Simulation summary

When Na4PNF2 (P3m1, no. 156) (pressure: 3 GPa) is calculated with DFT (LDA), the mean atomic volume is 13.9 Å³ per atom.
We ran DFT-PBEsol on V4Co4N (vanadium cobalt nitride) (Imm2, no. 44) (uniaxial strain ∥ [010]: -1%) and found that its mean atomic volume is 10.7 Å³ per atom.
We ran DFT-PBE on ordered Sn0.125Si0.875C (P3m1, no. 156) (uniaxial strain ∥ [11-20]: -3%) and found that its mean atomic volume is 10.9 Å³ per atom.
We ran PBE+D3 on BiSb3Se3Te3 (R3m, no. 160) (uniaxial strain ∥ [100]: -1.6%) and found that its mean atomic volume is 30.6 Å³ per atom.
When intermetallic LaCu (Pm-3m, no. 221) is calculated with vdW-DF-C09, the mean atomic volume is 22.4 Å³ per atom.
When Ti3GeO8 (P3m1) is calculated with MACE-MPA-0 (machine-learned potential), the mean atomic volume is 23.9 Å³ per atom.
We ran DFT (LDA) on BaSrHf2O6 (barium strontium hafnium oxide) (P4/mmm, no. 123) (pressure: 5 GPa) and found that its mean atomic volume is 13.4 Å³ per atom.
When NbTi5C2N2 (C2, no. 5) ((001) in-plane biaxial strain of +1%) is calculated with GFN1-xTB (tight binding), the mean atomic volume is 10.7 Å³ per atom.
We ran SevenNet-0 (machine-learned potential) on ordered Ga1.5In0.5O3 (Cm, no. 8) and found that its mean atomic volume is 11.8 Å³ per atom.
When ZnTiIr2 (Fm-3m) (-2.4% biaxial strain in the (111) plane) is calculated with DFT-PBE, the mean atomic volume is 13.9 Å³ per atom.
We ran SevenNet-0 (machine-learned potential) on theta-Al2Cu and found that its mean atomic volume is 14.8 Å³ per atom. In the lab, it shows a volume of 14.96 Å³/atom (diffraction).
We ran PET-OMat-S+D3(BJ) (machine-learned potential) on Ga3AlP3As (R3m, no. 160) and found that its mean atomic volume is 20.8 Å³ per atom.
We ran AM05 on NaBeAs (sodium beryllium arsenide) (F-43m, no. 216) and found that its mean atomic volume is 16.1 Å³ per atom. Experimentally, NaBeAs (P63/mmc) has a volume of 18.85 Å³/atom (diffraction).
When WTe2 (Pa-3) is calculated with DFT-PBE, the mean atomic volume is 25.4 Å³ per atom.
When SnWO5 (Pmn21) (+3% uniaxial strain along [100]) is calculated with DFT-PBE, the mean atomic volume is 14.6 Å³ per atom.
When intermetallic Co2Rh (P-3m1, no. 164) is calculated with PET-OMat-S (machine-learned potential), the mean atomic volume is 12.2 Å³ per atom.
When ordered Sn0.5Si0.5O2 (Pmma, no. 51) (pressure: 1.5 GPa) is calculated with rigid-ion Morse (force field), the mean atomic volume is 22.1 Å³ per atom.
We ran EAM (force field) on intermetallic Pt2CuAl (P4/mmm, no. 123) (remark: doubtful: it relaxed to a cell whose proportions differ from the given one's by over 8%) and found that its mean atomic volume is 14.0 Å³ per atom.
When intermetallic Co2PdPtNi2 (P3m1, no. 156) (uniaxial strain ∥ [0001]: +1.6%) is calculated with DFT-PBEsol, the mean atomic volume is 12.3 Å³ per atom.
When ThAsSe (P4/nmm) is calculated with SevenNet-l3i5 (machine-learned potential), the mean atomic volume is 24.5 Å³ per atom.
When HfZr2Ti2N5 (hafnium zirconium titanium nitride) (R3m, no. 160) ((0001) in-plane biaxial strain of +0.8%) is calculated with PET-OMAD-S (machine-learned potential), the mean atomic volume is 10.8 Å³ per atom.
When face-centered cubic wolfram is calculated with DFT-r2SCAN, the mean atomic volume is 16.3 Å³ per atom. Experiment gives W (Im-3m) a volume of 15.85 Å³/atom (diffraction).
When CdSnO3 (cadmium metastannate) (C2/m, no. 12) ((001) in-plane biaxial strain of -3%) is calculated with DFT-PBE, the mean atomic volume is 13.5 Å³ per atom.
When SnSiGe2 (R-3m) (+2.25% biaxial strain in the (0001) plane) is calculated with DFT-PBE, the mean atomic volume is 26.7 Å³ per atom.
We ran vdW-DF2 on intermetallic MnCoPtNi (Pmmm, no. 47) ((001) in-plane biaxial strain of +3%) and found that its mean atomic volume is 14.3 Å³ per atom.
We ran SCAN on Fe2CoPdNi4 (Pmmm) and found that its mean atomic volume is 11.3 Å³ per atom.
When ordered Ga0.5Al0.5Sb (P3m1, no. 156) (pressure: 20 GPa) is calculated with PET-OMAD-S+D3(BJ) (machine-learned potential), the mean atomic volume is 22.3 Å³ per atom.
When PbSi3C2Ge2 (P3m1, no. 156) (pressure: 4 GPa) is calculated with MACE-MPA-0 (machine-learned potential), the mean atomic volume is 15.9 Å³ per atom.
When ordered InAs0.5Sb0.5 (P-4m2, no. 115) is calculated with DFT-PBEsol, the mean atomic volume is 31.4 Å³ per atom.
When intermetallic TiNb3Co8 (P-4m2, no. 115) ((001) in-plane biaxial strain of -1%) is calculated with DFT-PBE, the mean atomic volume is 12.4 Å³ per atom.
We ran PET-MAD-S 1.6 (machine-learned potential) on AlB2-type tantalum diboride and found that its mean atomic volume is 9.1 Å³ per atom. As measured, it has a volume of 8.98 Å³/atom (diffraction).
We ran PET-OMat-S (machine-learned potential) on intermetallic La2MgIn9 (P-3m1, no. 164) ((0001) in-plane biaxial strain of -1.5%) and found that its mean atomic volume is 26.4 Å³ per atom.